Simulation summary

Na3VTe4 (space group R3m)
functional: PBEsol
lattice parameter a: 11.00 angstrom
c: 6.712 angstrom
mass per unit volume: 4.466 g cm⁻³
mean NN distance: 2.760 angstrom
min. V–1NN distance: 2.507 angstrom
d_max from V to its first coordination shell: 2.510 angstrom

2H-CuGaO2 (space group P63/mmc), +1% uniaxial strain along [0001]
functional: PBEsol
remark: without LO-TO splitting
highest optical phonon frequency at Γ: 731 1/cm
experiment: unstrained CuGaO2 (rhombohedral delafossite, R-3m): highest zone-centre phonon 729 cm⁻¹ (Raman spectroscopy)

MoSe2 (space group P-6m2, hexagonal), at 1 GPa
functional: GFN1-xTB (tight binding)
remark: doubtful: it relaxed to a cell whose proportions differ from the given one's by over 8%
m_h* (harmonic average over directions): 1.901 mₑ
experiment: MoSe2 (phase not stated): hole mass 0.67 m_e (monolayer, spin-resolved, lighter of two spin-split valence bands)

CaIn2CdCl6 (space group R3)
functional: PBEsol
m_h* (harmonic average over directions): 2.516 mₑ

LaIrGe2 (space group Cmcm, orthorhombic)
functional: rev-vdW-DF2
formation energy: -0.73 eV per atom

C10H6Tl2F4N4 (space group C2/m, monoclinic), at 1 GPa
functional: N12
m_e*: 2.15 mₑ

Ba2PdTe (space group R-3m)
functional: rMS-RPBEl
computed direct band gap: 1.085 eV

Y2RePt3Si4 (space group P-4m2)
functional: LDA
density of states within about 0.2 eV of the Fermi energy: 0.370 states/eV per atom